First-principles data

FeCoPd4 (P4/mmm), (101) surface, 10.5 Å film
functional: r²SCAN
electron work function: 4.48 eV

(110) IrSc2Mg surface (No. 225), 4.7 Å thick
functional: BLYP
electron work function: 2.59 eV

Al2CuAg3, thin (110)-oriented layer, film thickness ~9 Å, plane indexed on the ordered lattice, Au replacing the outermost Ag atoms
functional: HISS
remark: doubtful
electron work function: 4.52 eV

(10-10) Co3Ta2Si surface (No. 194), 12.5 Å thick
functional: HISS
electron work function: 4.66 eV

(10-10) WTaGe surface (No. 189), 6.1 Å thick
functional: v2-sregTM
electron work function: 4.73 eV

TaNbC2 (R3m), (11-20) surface, 7.7 Å film
functional: HSE06
electron work function: 3.99 eV

(001) LaCaSi2 surface (No. 63), 13.1 Å thick
functional: PBEsol
electron work function: 3.78 eV

VRh2Pt (Ama2), (100) surface, 8.6 Å film
functional: HISS
electron work function: 5.21 eV

(101) Cu2Ag3 surface (No. 129), 8.4 Å thick
functional: PBEsol
electron work function: 4.41 eV

(100) GaAg2Sr2 surface (No. 15), 10.0 Å thick
functional: HISS
electron work function: 2.48 eV

HfScTe4 (No. 10), 2D form, 3-layer-thick film
functional: rMS-RPBEl
electron work function: 5.40 eV

Sc2Ti2CBi2, (001) film, about 15 Å thick (on the ordered crystal's own axes), with Hf for the outermost Sc
functional: r²SCAN
remark: doubtful
electron work function: 3.41 eV

LaScNiP2 (P63mc), (10-10) surface, 10.4 Å film
functional: HISS+SOC
remark: doubtful: this k-mesh is coarse for a metal
electron work function: 3.35 eV

Ag5MgSr, thin (100)-oriented layer, approx. thickness 7 Å, Cu instead of the outermost Ag
functional: BLYP
electron work function: 3.36 eV

LaPdGaAl (R3m), (11-20) surface, 4.2 Å film
functional: BLYP
electron work function: 3.09 eV

Ag2CuInSe4 (I-42m), (100) surface, 10.7 Å film
functional: PBEsol
electron work function: 5.36 eV

(110) NiPt3Fe2 surface (No. 123), 7.6 Å thick
functional: HSE06
remark: doubtful: the run may have ended in a false, metastable or unconverged electronic or spin state
electron work function: 4.66 eV

(110) CuNi8 surface (No. 139), 10.4 Å thick
functional: PBEsol
electron work function: 5.06 eV

Sr2PdAl (R3m), (11-20) surface, 4.4 Å film
functional: PBEsol
electron work function: 2.86 eV

In5Ag, thin (010)-oriented layer, approx. thickness 13 Å, Cd instead of the outermost In
functional: r²SCAN
electron work function: 4.10 eV

(10-10) Mo2HfN3 surface (No. 182), 4.3 Å thick
functional: rMS-RPBEl
electron work function: 3.20 eV

(100) InBaSb surface (No. 62), 8.2 Å thick
functional: LDA
electron work function: 3.62 eV

CaLaCuGa (F-43m), (110) surface, 7.7 Å film
functional: HSE06
electron work function: 3.25 eV

CaPtAl (Pbcm), (010) surface, 11.3 Å film
functional: BEEF-vdW
electron work function: 3.62 eV

MgPt2Al (I4/mmm), (100) surface, 4.1 Å film
functional: PBEsol
electron work function: 4.17 eV

ZnInF6 (R-3), (11-20) surface, 13.2 Å film
functional: mTASK
electron work function: 10.27 eV

NbZr2Se6, As(Se) defect (next to 1 Nb and 2 Zr) in a sheet, site fraction 1/18
functional: r²SCAN
electron work function: 5.23 eV

BaSr8Ca4 (I4/m), (100) surface, 7.4 Å film
functional: r²SCAN
electron work function: 2.63 eV

(0001) Pd2PtFe9 surface (No. 164), 12.7 Å thick
functional: PBEsol
electron work function: 4.89 eV

RhMnZr2, thin (110)-oriented layer, approximately 11 Å thick
functional: HSE12
remark: doubtful
electron work function: 4.01 eV

1T'-tungsten(IV) telluride (No. 11), 2D form, 2-layer-thick film
functional: rVV10
electron work function: 4.63 eV
observed: WTe2 (Pmn21): work function = 4.9 eV ((001) face, laser ARPES)

(0001) Ni2Fe2Mn surface (No. 166), 12.0 Å thick
functional: r2SCAN+rVV10
electron work function: 4.60 eV